Calculated properties

TiZrPb₂O₆ (P4mm, no. 99), -1% uniaxial strain along [110]; PET-MAD-S 1.6 (machine-learned potential); volume 13.6 Å^3/atom
Al₂AsP (P3m1, no. 156), +1.5% biaxial strain in the (10-10) plane; PBE+D3; energy relative to the unstrained structure 4.858 meV per atom; average in-plane normal stress (+ tensile, − compressive) 2.335 GPa
Cs2SiF6 (Fm-3m), +1% uniaxial strain along [111]; GGA-PBEsol; volume 19.3 Å^3/atom; vs lab value: unstrained Cs2SiF6 (Fm-3m): volume 19.52 Å³/atom (diffraction)
PtTiSe₂Te₂ (P3̄m1, no. 164), at 4 GPa; GGA-PBEsol; net spin moment 0.00 μB/atom
Ga₇InSe₇S (P3m1, no. 156), +1.5% shear strain between [1-100] and [0001]; r2SCAN+D3(BJ); m_e* 0.16 m_e
Al₃B₃N₅P (P6̄m2, no. 187); HSE06@PBE; computed minimum direct band gap 0.499 eV
NbGaS₄ (P2/m, no. 10); PBE+D3(BJ); volume 19.4 Å^3/atom
Ni4InGaAl2 (Pmmm); r²SCAN; computed electronic band gap 0.00 eV
zinc-blende GaAs (F4̄3m, no. 216), +0.75% biaxial strain in the (110) plane; PBE0; computed minimum direct band gap 1.315 eV; vs lab value: unstrained GaAs (cubic, F-43m): band gap 1.42 eV (direct)
Li2MnCl4 (Cmmm); PET-OMat-S (machine-learned potential); bulk modulus 24 GPa
MgPb₂Br₆ (P3̄m1, no. 164); PET-OMAD-S (machine-learned potential); volume 30.0 Å^3/atom
BiAl₄As₂Sb (R3m, no. 160); MACE-MPA-0 (machine-learned potential); elastic stiffness c44 21.33 GPa